DFT results

Task: estimate the MACE-MPA-0 (machine-learned potential) result for Ba5Sr2Au2 (P-3m1).
Answer: Voigt–Reuss–Hill shear modulus 4.83 GPa, isotropic Young's modulus in the Voigt–Reuss–Hill (VRH) scheme 12.43 GPa, C11 15.85 GPa, C12 5.66 GPa, C13 6.39 GPa and C33 18.66 GPa

Q: What does PBEsol+DMFT give for the neutral V_Ni defect (next to 4 Ga and 8 Ni) in PtNi₅Ga₂ (I4/mmm) (periodic cell with 32 atoms)?
A: The highest long-lived on-site d-electron moment in the paramagnetic (PM) phase is 0.258 μB and the largest instantaneous d-shell moment m_inst is 1.020 μB.

Task: estimate the PBEsol result for the neutral V_Ir defect in MgSc₄Ir₂Cu (R3̄m) (periodic cell with 32 atoms).
Answer: average DOS within approximately ±0.4 eV of the Fermi level 0.708 states/eV per atom

Task: estimate the r2SCAN+D3(BJ) result for Hf₃TaS₂Te₃Se₃ (Pm).
Answer: compression modulus 31 GPa

Task: estimate the r2SCAN+SOC result for La₃Si₂C₂ (100) (I4/mmm) (3.8 Å thick).
Answer: average DOS within approximately ±0.2 eV of the Fermi level 0.764 states/eV per atom

Q: What does PET-OMat-S (machine-learned potential) give for La₅AgZn₄ (P4/mmm) (remark: without LO-TO splitting)?
A: The ω_max(Γ) is 115 cm^-1.

Q: What does r2SCAN+rVV10 give for RhAsP (001) (P2₁/c) (5.5 Å thick)?
A: The work function is 5.03 eV.

Task: estimate the PBEsol result for Ti₂WNi (P4/mmm).
Answer: ΔEf -0.22 eV per atom

Task: estimate the r2SCAN+D3(BJ) result for the Se_S defect (4-fold site) in BiSbOS₂ (Cmme) (1 out of 12).
Answer: substitutional energy 0.19 eV

Q: What does LDA give for ScAgZn4 (P63mc)?
A: The average DOS within approximately ±0.4 eV of the Fermi level is 0.525 states/eV per atom.

Task: estimate the SCAN+rVV10 result for CsAuClF₂ (C2/m) (remark: doubtful).
Answer: directional harmonic mean hole mass ⟨1/mh*⟩⁻¹ 3.366 mₑ

Task: estimate the OFR2 result for Sn substituting for Co in Co2AlSi2 (P-3m1) (1 in 12) (remark: doubtful: it includes the strain energy of another functional's geometry).
Answer: substitutional energy 4.54 eV

Task: estimate the r2SCAN result for Si2N2O (Cmc21).
Answer: lattice constant a 8.888 angstrom, cell parameter along the b axis 5.502 angstrom and unit-cell parameter c 4.856 angstrom
Experimentally, it has a = 8.843, b = 5.473, c = 4.835 Å (diffraction, on the paper's own axes).

Q: What does vdW-DF2 give for a 2D sheet of TlCrO₂Cl₂ (Pmm2) (2 ML)?
A: The energy of cleavage is 0.22 J/m^2.

Q: What does PET-OMAD-S (machine-learned potential) give for SrScCuTe3 (Cmcm)?
A: The mean atomic volume is 26.7 Å3/atom.

Q: What does HSE06 give for Sr2Au (I4/mcm)?
A: The average DOS within approximately ±0.4 eV of the Fermi level is 0.636 states/eV per atom.